Simulation summary

We ran PET-OMAD-S (machine-learned potential) on SrPbTe2 in P4/mmm, #123 (on the lattice of CaPbTe2) and found that its shear modulus (Hill average) is 22.29 GPa, its Young's modulus (Hill average) is 58.67 GPa, its elastic constant C11 is 83.77 GPa, its elastic constant C12 is 61.82 GPa, its elastic constant C13 is 13.02 GPa and its elastic constant C33 is 135.9 GPa.

We ran PBEsol on La6Al2NO in Fm-3m, #225 and found that its energy of formation is -1.12 eV/atom.

When La2CrRu3P4 in P-4m2, #115 is calculated with r2SCAN+SOC, the density of states within about 0.2 eV of the Fermi level is 0.532 states/eV per atom, the largest spin moment on one atom is 3.097 μB and the largest orbital moment on one atom, in size is 0.029 μB.

We ran HSE06 on germanium diselenide in I-42d, #122 (+1.6% biaxial strain in the (001) plane) and found that its mean electron mass is 0.70 m_e.

We ran r2SCAN on MoIr in R-3m, #166 and found that its density is 16.09 g/cm³, its mean distance to the nearest neighbour is 2.747 Å, its lattice constant a is 2.747 Å, its lattice constant c is 13.65 Å and its shortest distance from Ir to another atom is 2.747 Å.

When Bi2SiN2O2 in P-3m1 is calculated with PBEsol, the hole mass (harmonic mean over directions) is 1.133 m_e, the elastic constant C11 is 124.4 GPa, the elastic constant C12 is 65.81 GPa, the elastic constant C13 is 81.86 GPa and the elastic constant C33 is 193.7 GPa.

When Ti2ZrSnS8 in P2/m, #10 is calculated with evGW0@r2SCAN, the calculated band gap is 1.20 eV.

We ran PBEsol on K2PdHg2Cl8 in C2/m and found that its lattice constant a is 11.14 Å, its lattice constant b is 6.678 Å, its lattice constant c is 9.675 Å, its density is 4.205 g/cm³, its mean distance to the nearest neighbour is 2.456 Å and its β of the conventional cell is 107.4 °.

When In2B2P3As in P3m1, #156 is calculated with vdW-DF-cx, the calculated band gap is 0.00 eV.

When cubic perovskite rubidium calcium hydride is calculated with HSE06, the lattice constant a is 4.530 Å, the density is 2.296 g/cm³, the mean distance to the nearest neighbour is 2.453 Å, the shortest distance from Rb to its first shell of neighbours is 3.203 Å and the longest distance from Rb to its first shell of neighbours is 3.203 Å. When it is measured, a = 4.547 Å (cubic perovskite, 298 K, XRD).

When Y4HfNi5 in P4/mmm, #123 is calculated with TASK, the density of states within about 0.2 eV of the Fermi level is 0.675 states/eV per atom.

We ran HSE06 on LiAlSe2 in Pmm2 and found that its calculated band gap is 3.29 eV. Experimentally, LiAlSe2 (Pna21) has a band gap of 3.6 eV (powder, optical band gap).